r2SCAN predicts that barium hexafluorostannate (BaSnF6) in #148 (+0.75% biaxial strain in the (0001) plane) has an electron effective mass m* of 0.64 m_0. PBEsol+D3(BJ) predicts that wurtzite gallium(III) arsenide has an electron effective mass m* of 0.04 m_0. When GaAs (zinc blende, F-43m) is measured, the electron mass is 0.067 m_e (literature value). LDA gives MgHgS2 in R3m an electron effective mass m* of 0.10 m_0. r2SCAN gives B1 Ga1 N4 Sc2 in #6 an electron effective mass m* of 0.83 m_0. PBEsol predicts that Mo1 O6 Te1 in #99 has an electron effective mass m* of 0.34 m_0. GLLB-SC gives macedonite (lead titanium oxide) (at 4 GPa) (remark: doubtful) an electron effective mass m* of 0.94 m_0. PBEsol predicts that Mg1 O2 Sn1 in #11 (+0.5% uniaxial strain along [010]) has an electron effective mass m* of 0.65 m_0. PBEsol gives ordered Sc0.6In0.4N in #166 (+1% uniaxial strain along [0001]) an electron effective mass m* of 0.36 m_0. mBJ predicts that ordered Al0.75In0.25N in #8 (-1.5% uniaxial strain along [010]) has an electron effective mass m* of 0.30 m_0. PBE gives β-zirconium(IV) molybdate (+1.5% biaxial strain in the (010) plane) an electron effective mass m* of 1.56 m_0. r2SCAN predicts that bismuth pyrostannate (Bi2Sn2O7) in #227 (on the lattice of Bi2Ru2O7) has an electron effective mass m* of 0.39 m_0. PBEsol gives ordered Al0.25Ga0.75P in #215 (-1.2% biaxial strain in the (001) plane) an electron effective mass m* of 0.31 m_0.